* Na2TaVS4 [P-6, No. 174]: MACE-MPA-0 (machine-learned potential) formation energy -1.10 eV per atom
* CsTlCu2Cl4 [I222]: HSE (remark: doubtful: it relaxed to a cell whose proportions differ from the given one's by over 8%) formation energy -1.13 eV per atom
* Ti8Pb [I4/mmm]: PET-MAD-S 1.6 (machine-learned potential) formation energy -0.06 eV per atom
* Sr2CN2Cl2 [P-3m1, No. 164]: rSCAN formation energy -1.73 eV per atom
* CsZn4As3 [P4/mmm, No. 123]: TPSS (remark: doubtful: it includes the strain energy of another functional's geometry) formation energy -0.28 eV per atom
* Hf8Ir4As3P [Cm]: r²SCAN+rVV10 (remark: doubtful: it includes the strain energy of another functional's geometry) formation energy -1.05 eV per atom
* Sr3Ge2O7 [I4/mmm, No. 139]: SevenNet-0 (machine-learned potential) formation energy -2.36 eV per atom
* Ga6P4SbAs [C222, No. 21]: GGA-PBEsol formation energy -0.31 eV per atom
* CSi5 [P3m1, No. 156]: GGA-PBEsol formation energy 0.25 eV per atom
* ZrPdPtTl [F-43m, No. 216]: HSE (remark: doubtful: it includes the strain energy of another functional's geometry) formation energy -0.74 eV per atom
* monoclinic indium monoselenide: r²SCAN+D3(BJ) formation energy -0.65 eV per atom; vs experiment: InSe (R3m): formation enthalpy = -118 kJ/mol (at 298 K)
* NbCrB2 [Amm2, No. 38]: r²SCAN formation energy -0.53 eV per atom
* Heusler NbCo2Sn: MACE-MPA-0 (machine-learned potential) formation energy -0.13 eV per atom
* BaZnSb2 [P4/nmm, No. 129]: rev-vdW-DF2 formation energy -0.62 eV per atom
* TaHf2S2Se4 [Cm, No. 8]: r²SCAN (remark: doubtful: it includes the strain energy of another functional's geometry) formation energy -1.39 eV per atom
* YSb2 [P4/nmm, No. 129]: rMS-RPBEl (remark: doubtful: it includes the strain energy of another functional's geometry) formation energy -0.72 eV per atom
* Y2TiNb3Ge4 [C222]: GGA-PBEsol formation energy -0.69 eV per atom
* PdB2SiO6 [R-3, No. 148]: RPA@r²SCAN (remark: doubtful: a missing or small moment may come from starting with too little spin, or none) formation energy -2.13 eV per atom
* Sn3CdS4 [P-43m]: PET-OMat-S (machine-learned potential) formation energy -0.28 eV per atom
* Fe7Ru [Fm-3m, No. 225]: rVV10 (remark: doubtful: it includes the strain energy of another functional's geometry) formation energy 0.20 eV per atom
* Ga2Sn4BiAs [P1, No. 1]: HSE (remark: doubtful: it includes the strain energy of another functional's geometry) formation energy 0.01 eV per atom
* ordered Zn0.75Hg0.25Se [Cm, No. 8]: PET-OMat-S (machine-learned potential) formation energy -0.56 eV per atom
* Ga5NAs2Sb2 [R3m, No. 160]: r²SCAN formation energy -0.11 eV per atom
* Li2SrGeSe4 [I-42m]: mBEEF formation energy -1.26 eV per atom
* La4PTe3 [I4/mmm]: GGA-PBEsol formation energy -1.59 eV per atom
* Zr2PtS4Se2 [Cm]: PET-MAD-S 1.6+D3(BJ) (machine-learned potential) formation energy -1.31 eV per atom
* AuNiF6 [P-3, No. 147]: HSE (remark: doubtful: it includes the strain energy of another functional's geometry) formation energy -1.34 eV per atom
* B2 RhGa [Pm-3m, No. 221]: HSE (remark: doubtful: it includes the strain energy of another functional's geometry) formation energy -0.93 eV per atom; vs experiment: formation enthalpy = -146 kJ/mol (give or take 0.024, by direct synthesis calorimetry)
* Al5PAs2Sb2 [I-4m2, No. 119]: HSE (remark: doubtful: it includes the strain energy of another functional's geometry) formation energy -0.47 eV per atom
* Sc4ZrHg [P4/mmm]: HSE formation energy -0.13 eV per atom
* Au2Ga [P63/mmc]: r²SCAN formation energy -0.05 eV per atom
* Sn2Cd3Te5 [R-3m, No. 166]: PET-OMat-S (machine-learned potential) formation energy -0.29 eV per atom